DFT results

1. lead aluminum niobium oxide Pb2AlNbO6 [P4/mmm], +1.5% (001) biaxial strain, out-of-plane dimension fixed: DFT (LDA) computed E_g^dir 0.741 eV
2. HP3-silicon disulfide, [100] axis strained by -4.5%, remaining dimensions unchanged: SevenNet-l3i5 (machine-learned potential) E_strained − E_unstrained 7.454 meV per atom, uniaxial stress (tension positive) -2.317 GPa
3. beta′-AgZn [Pm-3m]: MACE-MPA-0 (machine-learned potential) V/N 16.1 A^3/atom; vs experiment: volume = 15.72 Å³/atom (diffraction)
4. Nb2CP [Pmc21], at p = 4.5 GPa: r2SCAN+rVV10 average DOS within approximately ±0.2 eV of the Fermi level 0.510 states/eV per atom
5. manganese aluminum (MnAl) [Pm-3m], at the lattice parameters of MnPt: DFT (PBEsol) (remark: without LO-TO splitting) ω_max(Γ) 262 1/cm
6. GaBNSb [Pmm2]: rev-vdW-DF2 (remark: doubtful) average v_F 7.691 10⁵ m/s
7. Ga2PAs [P3m1], at the lattice parameters of In2PAs: GFN1-xTB (tight binding) single-crystal elastic constant C44 23.43 GPa, ν_H 0.145, isotropic aggregate V_P 4.081 km/s, aggregate shear-wave velocity V_S 2.630 km/s, θ_D^el 285.6 K
8. intermetallic Ba3La2Bi3 [P-4m2]: DFT (PBE) V/N 41.6 A^3/atom
9. Mg2STe [R3m]: HSE06@PBE computed E_g^dir 2.232 eV
10. indium gallium aluminum arsenide InGaAlAs3 [Fdd2]: DFT (PBEsol) mass per unit volume 4.921 g/cm^3, nearest-neighbor distance averaged over all atoms 2.485 Å, unit-cell parameter a 8.219 Å, unit-cell parameter b 24.66 Å, lattice constant c 11.62 Å
11. intermetallic FeCoNi [Imm2], at the lattice parameters of FeCoPt: DFT (PBE) total magnetic moment per atom 1.74 μB per atom; vs experiment: unstrained Fe0.3333Co0.3333Ni0.3333 (alloy, Fm-3m): saturation moment per atom = 1.7 μB (5 K, SQUID magnetometry)
12. cubic SrVO3, spins antiparallel between neighbouring (111) planes: DFT (PBEsol) average DOS within approximately ±0.4 eV of the Fermi level 0.330 states/eV per atom, ΔE with respect to the FM-initialized state -3.30 meV per V atom
13. rhombohedral germanium monotelluride, +1.5% equibiaxial strain in (0001): DFT (LDA) lowest optical-branch frequency at the BZ center (negative for an imaginary mode) 49.10 1/cm
14. tetragonal Mo2B [I4/mcm], -2% biaxial strain in the (001) plane: DFT (r2SCAN) V/N 11.9 A^3/atom; vs experiment: unstrained Mo2B (I4/mcm): volume = 12.15 Å³/atom (diffraction)
15. InSc2AlN4 [I-4m2]: DFT (PBE) formation energy -1.04 eV per atom
16. ruthenium cobalt silicide RuCo4Si10 [C2/m], at p = 8 GPa: WC average DOS within approximately ±0.4 eV of the Fermi level 0.286 states/eV per atom
17. calcium tantalum tin oxide Ca2TaSnO6 [P4/mmm]: PET-OMat-S (machine-learned potential) V/N 13.8 A^3/atom
18. cadmium mercury sulfide CdHgS2 [P3m1]: HSE06@PBE computed E_g^dir 1.164 eV
19. B2 CoFe: DFT (PBE) V/N 11.5 A^3/atom; vs experiment: volume = 11.66 Å³/atom (diffraction)
20. zirconium germanate (ZrGeO4) [P4/nbm]: rigid-ion Morse (force field) (remark: without LO-TO splitting) ω_max(Γ) 942 1/cm; vs experiment: ZrGeO4 (I41/a): highest zone-centre phonon = 802 cm⁻¹ (powder, Raman spectroscopy)
21. HfZr2TiO8 [Pm]: hybrid DFT (HSE06) computed energy band gap 4.60 eV
22. Hf3Zr3N4 [C2/m], -3% uniaxial strain along [001]: DFT (PBE) computed energy band gap 0.00 eV
23. ferroelectric sodium nitrite, [010] axis strained by +1.6%, remaining dimensions unchanged: DFT (PBEsol) E_strained − E_unstrained 0.431 meV per atom, uniaxial stress (tension positive) 0.984 GPa
24. intermetallic Co2PtPd [P4mm]: EAM (force field) compression modulus 209 GPa
25. cobalt platinum nickel silicide Co2Pt5NiSi8 [Cm]: DFT (PBEsol) average DOS within approximately ±0.4 eV of the Fermi level 0.252 states/eV per atom
26. yttrium scandium indium nitride YSc2InN4 [P4mm], -2.25% equibiaxial strain in (001): DFT (PBEsol) out-of-plane strain normal to (001) 2.361 %
27. Ge3Si3N8 [P-6], -1% equibiaxial strain in (0001): HSE06@PBE computed energy band gap 4.89 eV
28. platinum indium arsenide Pt2InAs [Pmn21]: DFT (PBEsol) average DOS within approximately ±0.2 eV of the Fermi level 0.298 states/eV per atom
29. Ru4Ge3Si [R3]: DFT (PBEsol) Hill shear modulus 93.70 GPa, VRH Young's modulus 243.9 GPa, single-crystal elastic constant C11 352.1 GPa, single-crystal elastic constant C12 142.2 GPa, single-crystal elastic constant C13 119.2 GPa, single-crystal elastic constant C33 379.2 GPa
30. rutile germanium oxide, +2.25% equibiaxial strain in (110): MACE-MPA-0 (machine-learned potential) E_strained − E_unstrained 16.81 meV per atom, average in-plane stress (σ_xx + σ_yy)/2 (tensile > 0) 11.76 GPa
31. GeBi2Sb2Se7 [P3m1], +0.5% equibiaxial strain in (0001): rVV10 unit-cell parameter a 4.180 Å, lattice constant c 22.42 Å, mass per unit volume 6.298 g/cm^3, nearest-neighbor distance averaged over all atoms 2.901 Å, d_min(Sb–first shell) 2.861 Å, longest Sb–neighbour distance in the first coordination sphere 3.079 Å
32. simple cubic antimony: PET-OMAD-S (machine-learned potential) compression modulus 62 GPa; vs experiment: Sb (trigonal, R-3m): bulk modulus = 38.7 GPa (single crystal, 298 K, Reuss value from single-crystal elastic constants)